Simulation summary

When Cs2CuTaSe4 in C2 is calculated with HSE06, the volume is 35.1 Å³ per atom. When Rb2Hg5S6 in F222 is calculated with r2SCAN, the volume is 30.8 Å³ per atom. We ran r2SCAN on NaGaH3 in C2/m and found that its volume is 13.3 Å³ per atom. When BaAl2Se2S2 in Cccm is calculated with HSE06, the volume is 27.7 Å³ per atom. When Ca2CoVO5 in Ima2 is calculated with r2SCAN+U, the volume is 12.2 Å³ per atom. When Tl2CdF4 in C2/m is calculated with r2SCAN, the volume is 18.9 Å³ per atom. When BaPtTe2 in Cmcm is calculated with HSE06, the volume is 34.6 Å³ per atom. We ran r2SCAN on LaF4 in P-6 and found that its volume is 14.1 Å³ per atom. As measured, NaMnSi2O6 (C2/c) has a volume of 10.60 Å³/atom (diffraction). When NaMnSi2O6 in C2/c is calculated with r2SCAN+rVV10, the volume is 10.5 Å³ per atom. When Cu2IO6 in C2/m is calculated with r2SCAN+rVV10, the volume is 11.7 Å³ per atom. We ran r2SCAN+U+rVV10 on InTiBr3 in C2/m and found that its volume is 29.9 Å³ per atom. When CsPt2Se2 in R-3m is calculated with HSEsol, the volume is 28.6 Å³ per atom. Experiment gives MoO3 (Pnma) a volume of 12.68 Å³/atom (293 K, diffraction). When MoO3-II in P21/m is calculated with r2SCAN, the volume is 13.0 Å³ per atom. When ScHf2Fe6 in I41/amd is calculated with r2SCAN, the volume is 14.5 Å³ per atom. We ran PBE on Cr2TiO6 in P42/mnm and found that its volume is 10.0 Å³ per atom. In the lab, PdAl2Cl8 (P21/c) shows a volume of 28.45 Å³/atom (diffraction). When PdAl2Cl8 in P21/c is calculated with r2SCAN+rVV10, the volume is 26.7 Å³ per atom.